Computed values

Calculations on post-perovskite CaPtO3 with optB88-vdW yield an isotropic shear modulus of 73.7 GPa, an isotropic Young's modulus of 191 GPa, an isotropic Poisson's ratio of 0.298, an elastic constant C11 of 339 GPa, an elastic constant C12 of 95.6 GPa and an elastic constant C13 of 65.2 GPa.

Experimentally, CsErZnTe3 (Cmcm) has a band gap of 2.12 eV (orthorhombic, approximate). Calculations on CsErZnTe3 (Cmcm) with DFT-HSE06 (remark: 4f levels left out) yield a computed least direct gap of 2.16 eV.

Measurements on ScMn2 (P63/mmc) find a = 5.03, c = 8.19 Å (MgZn2 type (C14)). With revTPSS, we obtain for C14 ScMn2 (P63/mmc) a lattice constant a of 4.833 Å and a lattice constant c of 8.092 Å.

As measured, YPO4 (I41/amd) has an optical gap of 8.55 eV (powder, 7 K, exciton peak in VUV luminescence excitation spectrum). With HSEsol, we obtain for tetragonal YPO4 a computed least direct gap of 8.10 eV.

Calculations on KY(TeO3)2 (Pnma) with LAK yield a formation energy of -2.10 eV per atom.

Experiment gives Sr2RuO4 (I4/mmm) a C33 of 257.2 GPa (tetragonal layered perovskite, single crystal, 4 K, resonant ultrasound spectroscopy), a C44 of 69.5 GPa (tetragonal layered perovskite, single crystal, 4 K, resonant ultrasound spectroscopy) and a C66 of 61.2 GPa (300 K, resonant ultrasound spectroscopy). With rev-vdW-DF2, we obtain for layered perovskite Sr2RuO4 (I4/mmm) an elastic constant C33 of 251 GPa, an elastic constant C44 of 63.9 GPa and an elastic constant C66 of 60.6 GPa.

Calculations on calcite-type GaBO3 (R-3c) (structure relaxed at the r²SCAN level) with G0W0@r2SCAN, plus r2SCAN's shift by spin-orbit coupling yield a computed band gap of 7.27 eV.

With vdW-DF2, we obtain for BaMn2P2 (I4/mmm) an isotropic shear modulus of 29.5 GPa, an isotropic Young's modulus of 73.8 GPa, an isotropic Poisson's ratio of 0.250, an elastic constant C11 of 110 GPa, an elastic constant C12 of 14.3 GPa and an elastic constant C13 of 28.4 GPa.

When IrO2 (P42/mnm) is measured, the volume is 10.68 Å³/atom (diffraction). With HSEsol, we obtain for IrO2 (P42/mnm) a volume of 10.3 Å³ per atom.

Experiment gives NaBr (Fm-3m) a volume of 26.65 Å³/atom (305 K, diffraction). Calculations on rock-salt NaBr with MS2 yield a volume of 25.9 Å³ per atom.

With vdW-DF-cx, we obtain for Pb2MnO4 (P-421c) a formation energy of -1.47 eV per atom.

In the lab, LaRh2 (Fd-3m) shows a volume of 18.63 Å³/atom (diffraction). With optB88-vdW, we obtain for cubic Laves phase LaRh2 a volume of 19.0 Å³ per atom.